First-principles data

r2SCAN predicts that chalcopyrite silver gallium selenide has an a-axis length of 6.015 angstrom and a cell parameter along the c axis of 11.00 angstrom. Experiment gives AgGaSe2 (I-42d) a = 5.985, c = 10.9 Å (chalcopyrite, 298 K).
PBEsol gives Ag at the Si position in GeSiO4 (Cmmm, No. 65) (on 1 of 4 sublattice sites) a substitution energy of 9.74 eV.
PBEsol gives the (100) surface of LaAgOS (P4/nmm) (16.4 Å film) (remark: doubtful: it includes the strain energy of another functional's geometry) a surface energy γ of 1.05 J/m^2.
PBEsol predicts that P substituting for S (site 1 of 6) in Cd5HgS6 (P3m1) (1 in 18) has an a-axis length of 4.121 angstrom, a cell parameter along the c axis of 20.25 angstrom, an average bond length at the dopant site (4 nearest neighbors) of 2.486 angstrom and a ΔV/V (per-atom volumes) of 0.004 %.
PBE predicts that RuRhAgAl (F-43m, No. 216) has an a-axis length of 6.182 angstrom, a calculated density of 9.524 g/cm³, an average nearest-neighbor distance of 2.677 angstrom and a closest atom–atom distance of 2.677 angstrom.
PBE+D3(BJ) predicts that a sheet of Si2AsP (Cm, No. 8) (2 layers thick) (remark: doubtful) has a cleaving energy of 0.44 J/m^2.
LDA predicts that Sb4SeTe5 (C2/m) has a bulk modulus B_0 of 44 GPa.
PBEsol predicts that TaNbSe8I (I422) has a heat of formation of -0.59 eV per atom.
PET-OMAD-S+D3(BJ) (machine-learned potential) predicts that Mg4AsBr5 (P-62m) has a single-crystal elastic constant C44 of 15.75 GPa, a maximum zone-centre vibrational frequency of the computational cell of 319.2 cm⁻¹ and a Voigt-Reuss-Hill Poisson ratio ν_VRH of 0.388.
PBEsol predicts that PbCdSnTe3 (Cm) has an a-axis length of 19.28 angstrom, a b lattice parameter of 4.434 angstrom, a cell parameter along the c axis of 8.800 angstrom, a calculated density of 7.457 g/cm³, an average nearest-neighbor distance of 3.076 angstrom and a conventional-cell β of 103.6 degrees.
LAK predicts that a sheet of AlIn4GaSe6 (remark: doubtful) has an electron affinity (EA) of 3.81 eV.
PBE+D3(BJ) predicts that the (110) surface plane of CsRbSnBr6 (F-43m, No. 216) (15.7-Å-thick slab) has an E_vac − E_VBM of 6.36 eV.
PBEsol gives the (10-10) surface of Sc2InN3 (P-3m1) (5.6 Å film) an E_vac − E_F of 2.96 eV.
PBEsol predicts that Ga3AlAs4 (R3m, No. 160) has an a-axis length of 4.024 angstrom and a cell parameter along the c axis of 39.40 angstrom.
PBEsol predicts that the (0001) surface plane of Mo2As2O (R-3m, No. 166) (6.3-Å-thick slab) has an E_vac − E_F of 4.82 eV.
PET-MAD-S 1.6 (machine-learned potential) gives the (001) surface plane of rock salt tin telluride (Fm-3m, No. 225) (12.6-Å-thick slab) a surface energy γ of 0.16 J/m^2.
r2SCAN gives the (11-20) surface of Ga2Al3PSb4 (R3m) (4.2 Å film) an E_vac − E_VBM of 5.36 eV.
Tersoff (force field) predicts that Si5C3 (P-43m, No. 215) has a cell volume per atom of 12.5 A^3/atom.
LDA gives Nb at the Hf position in rock salt hafnium carbide (6.25% Nb doping) an average DOS within approximately ±0.4 eV of the Fermi level of 0.158 states/eV per atom.
PBE+D3(BJ) predicts that a (110) film of indium antimonide (thickness ≈ 12 Å) has a calculated bandgap of 0.70 eV.
HSE06@PBE gives the (10-10) surface plane of α-gallium nitride (11.2-Å-thick slab) an electron affinity (EA) of 3.89 eV. As measured, the (10-10) surface of GaN (P63mc) has an electron affinity of 4.06 eV ((10-10) face, scanning tunnelling spectroscopy in vacuum).
PBE predicts that GeSc2Se2S2 (Imm2) (remark: doubtful) has a harmonic average of the effective mass of holes over crystal directions of 0.557 mₑ.
PBE predicts that the (11-20) surface plane of NaRuO2 (R-3m, No. 166) (4.7-Å-thick slab) (remark: doubtful) has a highest spin magnetic moment among all atomic sites of 0.961 μB.
PBEsol predicts that In at the Si position in Sn3GeSi2N8 (C2, No. 5) (on 1 of 4 sublattice sites) (remark: doubtful) has a calculated max. energy gap near E_F of 0.504 eV.
r2SCAN+D3(BJ) gives rock salt scandium nitride (Fm-3m, No. 225) a bulk modulus B_0 of 218 GPa. Experimentally, it has a bulk modulus of 221 GPa (powder, synchrotron XRD in a diamond anvil cell to 53.9 GPa).
SCAN gives the (11-20) surface of InGaAlSb3 (P3m1) (6.6 Å film) an electron affinity (EA) of 4.72 eV.
PBEsol gives the (10-10) surface of HfZr2N3 (P-3m1) (11.1 Å film) an E_vac − E_F of 3.82 eV.
SevenNet-l3i5 (machine-learned potential) predicts that HfZrC2 (R-3m, No. 166) has a cell volume per atom of 12.9 A^3/atom.
PBEsol predicts that the (0001) surface of TaGeSi (P3212) (8.9 Å film) has an average nearest-neighbor distance of 2.594 angstrom, a slab thickness d between the centres of the outermost atoms of 7.048 angstrom and a closest atom–atom distance of 2.524 angstrom.
MEAM (force field) predicts that L10 NiPd has a modulus of rigidity (Hill average) of 66.09 GPa, a Hill Young's modulus E_H of 177.5 GPa, a Voigt-Reuss-Hill Poisson ratio ν_VRH of 0.343, a polycrystalline longitudinal sound velocity of 5.140 km s⁻¹, a polycrystalline transverse sound velocity of 2.515 km s⁻¹ and a Debye temperature from elastic wave velocities of 356.6 K.
PBE gives the (110) surface plane of TiRuAgAl (F-43m, No. 216) (8.9-Å-thick slab) an E_vac − E_F of 4.44 eV.
PBEsol predicts that C54-titanium disilicide has an a-axis length of 4.762 angstrom, a b lattice parameter of 8.182 angstrom, a cell parameter along the c axis of 8.496 angstrom, a calculated density of 4.175 g/cm³, an average nearest-neighbor distance of 2.523 angstrom and a closest atom–atom distance of 2.516 angstrom. In experiments on TiSi2 (Fddd), a = 4.8, b = 8.268, c = 8.552 Å (diffraction, on the paper's own axes) and the density is 4.1 g/cm³.